TlHgCl3 (space group Pnma) by vdW-DF3-opt2 → computed least direct gap 2.34 eV; vs experiment: band gap 2.74 eV (single crystal, 292 K, optical absorption edge)
Tl₂Hg₃S₄ (space group C2/c) by BEEF-vdW (remark: it relaxed far from the starting structure) → lattice constant a 12.220 Å, lattice constant b 6.857 Å, lattice constant c 14.077 Å, cell angle β 108.70 degrees
Sr₂Bi₂O₅ (space group Pnma) by r²SCAN → cohesive energy 4.61 eV per atom
cubic Laves phase LuFe₂ by PBEsol → net moment 0.93 μB/atom; vs experiment: saturation moment per atom 0.967 μB
CaZn2P2 (space group P-3m1) by HSE06 → computed band gap 1.55 eV
CdI2-type GeI2 (space group P-3m1) by RPBE (remark: it relaxed far from the starting structure) → volume 48.7 Å³/atom; vs experiment: GeI2 (P-6m2): volume 32.94 Å³/atom (diffraction)
orthorhombic PbBr₂ by HSEsol → energy of formation -0.98 eV/atom; vs experiment: formation enthalpy -277.4 kJ/mol, or -0.9584 eV/atom (298 K)
DyFeO₃ orthoferrite by PBEsol → static permittivity 56.3; vs experiment: static permittivity 24.2 (along b, 2 K, LCR meter at 27 kHz)
rhombohedral B₄C by PET-MAD (a learned potential that was trained on r²SCAN), at its own relaxed structure and not DFT's → volume 7.4 Å³/atom
antifluorite Na₂O by BLYP → lattice constant a 5.612 Å; vs experiment: a = 5.56 Å (fcc, 298 K)
Y₂Mo₄O₁₅ (space group P2₁/c) by SCAN → energy of formation -2.62 eV/atom
BaZnOS (space group Cmcm) by rev-vdW-DF2 → energy of formation -1.95 eV/atom